Simulation summary

DFT-PBEsol predicts that CuRhRuTa in P4mm has a compression modulus of 254 GPa.
PET-OMAD-S (machine-learned potential) gives AlAsIn$_{2}$P$_{2}$ in I$\bar{4}$m2 a compression modulus of 66 GPa.
DFT (LDA) gives Nowotny–Juza CdLiN a compression modulus of 109 GPa.
DFT-PBEsol predicts that zinc-blende CdSe has a compression modulus of 53 GPa. As measured, CdSe (wurtzite, P63mc) has a bulk modulus of 53 GPa.
rigid-ion Morse (force field) gives Mg2TiSiO6 in R3 a compression modulus of 177 GPa.
DFT-PBEsol predicts that half-Heusler ZrNiSn in F-43m has a compression modulus of 135 GPa.
PET-OMAD-S (machine-learned potential) gives Cu$_{2}$GaSc in Fm$\bar{3}$m (keeping the ScNi$_{2}$Ga lattice) a compression modulus of 147 GPa.
DFT-PBEsol gives VZn$_{3}$ in Pm$\bar{3}$m a compression modulus of 135 GPa.
PET-OMAD-S (machine-learned potential) gives FeSi-type RuSi in P2$_{1}$3 a compression modulus of 203 GPa.
vdW-DF-C09 predicts that CdAg2S2 in P-3m1 has a compression modulus of 90 GPa.
DFT-PBEsol predicts that CdO in Fm$\bar{3}$m has a compression modulus of 146 GPa. When CdO (Fm-3m) is measured, the bulk modulus is 147 GPa (powder, high-pressure X-ray diffraction).
SevenNet-0 (machine-learned potential) gives CN$_{2}$VZr$_{2}$ in P$\bar{3}$m1 a compression modulus of 271 GPa.
PET-OMAD-S (machine-learned potential) predicts that L10 PdPt in P4/mmm has a compression modulus of 238 GPa.
DFT-PBEsol predicts that fluorite CdF2 in Fm-3m (at 5 GPa) has a compression modulus of 134 GPa. In experiments on CdF2 (Fm-3m) at ambient pressure, the bulk modulus is 105.4 GPa (adiabatic).
DFT-PBEsol predicts that AlBN$_{2}$ in P$\bar{4}$m2 (biaxially strained by +3% in the (001) plane) has a compression modulus of 232 GPa.
DFT-PBEsol gives orthorhombic PtSi in Pnma a compression modulus of 197 GPa.
DFT-PBEsol gives HfN$_{2}$W in P$\bar{6}$m2 a compression modulus of 320 GPa.
DFT-PBEsol predicts that C$_{2}$GeW in P$\bar{4}$m2 has a compression modulus of 186 GPa.
DFT (LDA) predicts that bcc Nb has a compression modulus of 190 GPa. In experiments on it, the bulk modulus is 170.2 GPa (300 K).
DFT-PBEsol gives pyrite-type RuSe$_{2}$ (at 1.5 GPa) a compression modulus of 169 GPa.
DFT-PBEsol gives ordered Ge$_{0.75}$Si$_{0.25}$ in P3m1 (biaxially strained by -4.5% in the (0001) plane) a compression modulus of 101 GPa.
DFT-PBEsol gives TaSiC2 in P-4m2 a compression modulus of 205 GPa.
DFT-PBEsol predicts that antiperovskite AlCTi$_{3}$ has a compression modulus of 163 GPa. As measured, AlCTi3 (Pm-3m) has a bulk modulus of 140.4 GPa (powder).
PET-OMAD-S (machine-learned potential) gives NbP in I4$_{1}$md a compression modulus of 177 GPa. Experimentally, it has a bulk modulus of 207 GPa (synchrotron XRD in a diamond anvil cell).
DFT-r2SCAN predicts that V2TaNbC4 in P4/mmm has a compression modulus of 315 GPa.
DFT-PBEsol gives ordered Sn$_{0.25}$Si$_{0.75}$ in Fmm2 (biaxially strained by +1% in the (001) plane) a compression modulus of 66 GPa.
DFT-PBEsol gives β-As$_{2}$Mg$_{3}$ in P$\bar{3}$m1 a compression modulus of 57 GPa.
DFT-PBEsol gives RbInSe2 in R-3m a compression modulus of 39 GPa.
PET-OMat-S (machine-learned potential) predicts that Mg3P2 in P-3m1 has a compression modulus of 62 GPa.
DFT-PBEsol predicts that C$_{2}$HfTa in P4/mmm ((1+1) SL) has a compression modulus of 297 GPa.
PBE+D3(BJ) predicts that 2H-S$_{2}$Sn in P$\bar{3}$m1 has a compression modulus of 36 GPa. Experimentally, S2Sn (P-3m1) has a bulk modulus of 27.9 GPa.
DFT-PBEsol gives B2 CaCd a compression modulus of 36 GPa.